{"compound": "β-HfSrS₃ (100)", "system": "d_slab = 7.0 Å", "method": "DFT (PBEsol)", "E_surf [J/m^2]": 0.64}
{"compound": "WPt6Zn", "space_group": "P4/mmm", "system": "neutral He interstitial, 32-atom cell, from the pure elements", "method": "DFT (r2SCAN)", "formation enthalpy [eV]": 4.37}
{"compound": "B2 VRu", "space_group": "Pm-3m", "system": "La substituting for V, 1 in 16", "method": "DFT (r2SCAN)", "substitution energy [eV]": 2.64}
{"compound": "FeMnYSi₂ (100)", "space_group": "No. 119", "system": "d_slab = 7.7 Å", "method": "DFT-LDA", "electronic density of states near the Fermi level (within about 0.2 eV) [states/eV per atom]": 0.755, "spin polarization near the Fermi level [%]": -27.32, "max. atomic spin moment ms [μ_B]": 2.496}
{"compound": "RuOs₃Ta₄", "space_group": "No. 5", "method": "DFT (r2SCAN)", "mean Ru–neighbor distance (14 nearest neighbors) [Å]": 2.939, "mean Os–neighbor distance (14 nearest neighbors) [Å]": 2.940}
{"compound": "Fe6Co", "space_group": "I4/mmm", "system": "(001) surface, 9.8 Å film", "method": "PBEsol+SOC", "electron work function [eV]": 4.00}
{"compound": "Pt₄HfSr₂Ge₃", "space_group": "No. 21", "system": "Au incorporated on the Pt sublattice (Au_Pt) (site 1 of 3), 1 of 12 replaced", "method": "DFT (PBEsol)", "substitution energy [eV]": 0.71}
{"compound": "GaAlS3", "space_group": "R32", "system": "neutral S vacancy (site 1 of 2), 70-atom cell", "method": "DFT (PBEsol)", "calculated maximum gap around the Fermi energy [eV]": 1.253, "calculated energy separation between the highest filled and lowest empty states [eV]": 1.253}
{"compound": "Zr2Ti2VN5", "space_group": "R-3m", "system": "Hf substituting for Zr, 1 in 8", "method": "hybrid DFT (HSE06)", "remark": "doubtful: the cells may differ in a second way, such as a distortion that only some of them made, so their differences needn't come from the stated change", "electronic density of states near the Fermi level (within about 0.4 eV) [states/eV per atom]": 0.308}
{"compound": "ZrHfSSe₃", "space_group": "No. 8", "method": "r²SCAN+D3(BJ)", "orientationally averaged effective hole mass (harmonic average) [m₀]": 0.589}
{"compound": "AlAgSiSe₄", "space_group": "No. 82", "method": "DFT (PBEsol)", "heat of formation [eV atom⁻¹]": -0.51}
{"compound": "LaSr₂Te₃ (10-10)", "space_group": "No. 164", "system": "d_slab = 11.9 Å", "method": "DFT (PBEsol)", "E_surf [J/m^2]": 0.80}
{"compound": "Mg3Y3PdGa2", "space_group": "P31m", "method": "DFT-LDA", "electronic density of states near the Fermi level (within about 0.4 eV) [states/eV per atom]": 0.753}
{"compound": "In₃N₂P", "space_group": "No. 9", "system": "Ge incorporated on the P sublattice (Ge_P), 1 of 6 replaced", "method": "r²SCAN+D3(BJ)-ATM", "remark": "doubtful", "total magnetization of the cell [μ_B]": 0.407, "max. atomic spin moment ms [μ_B]": 0.105}
{"compound": "Al₂Cu₂Ni", "system": "(010)-cut slab, film thickness ca. 7 Å, Miller indices {001} referred to the underlying tetragonal lattice", "method": "DFT (PBEsol)", "electron work function [eV]": 4.51}
{"compound": "Sn₃Sr₅", "space_group": "No. 69", "system": "Si incorporated on the Sn sublattice (Si_Sn) (8-fold site), 1 of 12 replaced", "method": "hybrid DFT (HSE06)", "remark": "doubtful: it includes the strain energy of another functional's geometry", "substitution energy [eV]": 1.34}
{"compound": "Co₅W", "space_group": "No. 189", "method": "DFT (r2SCAN)", "electronic density of states near the Fermi level (within about 0.2 eV) [states/eV per atom]": 0.958, "spin polarization near the Fermi level [%]": -39.34, "max. atomic spin moment ms [μ_B]": 1.550}
{"compound": "V5Ir", "space_group": "Cmmm", "system": "(100) surface, 6.4 Å film", "method": "hybrid DFT (HSE06)", "remark": "doubtful: it includes the strain energy of another functional's geometry", "E_surf [J/m^2]": 3.08}
{"compound": "Cs2NH5", "space_group": "Cm", "method": "hybrid DFT (HSE06)", "calculated direct gap Eg,dir [eV]": 3.989}
{"compound": "NiHfGe₂", "space_group": "No. 129", "method": "MACE-MPA-0 (machine-learned potential)", "remark": "without LO-TO splitting", "highest optical phonon frequency at Γ [cm⁻¹]": 242}
{"compound": "CdZn₃Hg₂S₂Se₄", "space_group": "No. 1", "method": "DFT (r2SCAN)", "heat of formation [eV atom⁻¹]": -0.65}
{"compound": "ordered In₀.₅Al₀.₅Sb", "space_group": "No. 115", "method": "r²SCAN+SOC", "remark": "doubtful: it includes the strain energy of another functional's geometry", "heat of formation [eV atom⁻¹]": -0.25}
{"compound": "Sn₃HfS₄Se₄", "space_group": "No. 156", "system": "neutral missing S atom (v_S) (site 1 of 4), 36-site supercell, all Δμ = 0 relative to the elemental phases", "method": "r²SCAN+D3(BJ)", "formation enthalpy [eV]": 4.59}
{"compound": "TiCaO₃", "space_group": "No. 148", "method": "PET-OMAD-S (machine-learned potential)", "atomic volume [Å³ per atom]": 11.9, "measured": "TiCaO3 (Pnma): volume 11.18 Å³/atom (298 K, diffraction)"}